wurtzite SeZn (-2.25% uniaxial strain along [1-100], other dimensions held) was studied in DFT-PBEsol, where its hole conductivity effective mass (directional harmonic mean) equals 0.272 mₑ, its E(ε) − E(0) equals 3.784 meV atom⁻¹ and its stress along the uniaxial loading direction (positive for tension) equals -2.436 GPa. Experiment gives unstrained SeZn (F-43m) a hole mass of 0.6 m_e (density-of-states).
Within DFT-PBEsol, OPbSe2Si (space group P212121) is found to have a cell volume per atom of 24 Å^3/atom.
Within DFT (LDA), CoNbSe2 (space group P-4m2) (+2.4% biaxial strain in the (001) plane) is found to have a density of electronic states g(E) within roughly 0.2 eV on either side of the Fermi level of 0.826 states/eV per atom, a ⟨vF⟩ of 1.573 10⁵ m/s, a spin polarization P close to the Fermi level of 2.61 %, a maximum site-projected spin moment of 0.284 μB, an E(ε) − E(0) of 10.99 meV atom⁻¹ and a mean biaxial stress (tension positive) of 3.564 GPa.
Cu4In3Ni4Pd (space group P3m1) was studied in r²SCAN+rVV10, where its formation energy per atom equals 0.0 eV atom⁻¹.
Nb2O6W (space group C222) was studied in MACE-MPA-0 (machine-learned potential) (remark: without LO-TO splitting), where its maximum zone-center phonon frequency (no LO-TO splitting) equals 684 cm⁻¹.
Within MS1, GePdTe4 (space group P2/m) is found to have a density of electronic states g(E) within roughly 0.2 eV on either side of the Fermi level of 0.507 states/eV per atom.
Within DFT (LDA), C14H18Br2I2N2 (space group P-1) (remark: doubtful: it includes the strain energy of another functional's geometry) is found to have a formation energy per atom of -0.2 eV atom⁻¹.
Within DFT-r2SCAN, C2InKO6 (space group R-3) is found to have an onset of the high-absorption region (α ≥ 10/μm) of 5.261 eV, a reflectance at 589 nm of 6.254 %, a refractive index at a wavelength of 589 nm of 1.667, an extinction coefficient k at 589 nm of 0.000, a refractive index at a wavelength of 193 nm of 1.843 and an extinction coefficient k at 193 nm of 0.330.
AlRu5W2 (space group Amm2) was studied in PET-OMat-S (machine-learned potential), where its GH equals 82.34 GPa, its VRH Young's modulus equals 223.8 GPa, its νH equals 0.359, its longitudinal wave speed cL in a polycrystal equals 5.377 km s⁻¹, its polycrystalline shear wave velocity equals 2.521 km s⁻¹ and its elastic Debye temperature θD equals 347.1 K.
Within DFT-PBEsol, Ta6S (space group P-1) is found to have a cell volume per atom of 17 Å^3/atom. Measurements on Ta6S (P-1) find a volume of 17.26 Å³/atom (diffraction).
1T-SiTe2 (-3% uniaxial strain along [11-20]) was studied in r²SCAN+D3(BJ), where its mean transverse strain ε_trans equals 1.029 %.
Hg2RbSb2Tl (space group P-3m1) was studied in DFT-PBEsol, where its GH equals 12.02 GPa, its VRH Young's modulus equals 31.19 GPa, its elastic modulus C11 equals 66.41 GPa, its elastic modulus C12 equals 39.31 GPa, its elastic modulus C13 equals 15.19 GPa and its elastic modulus C33 equals 19.35 GPa.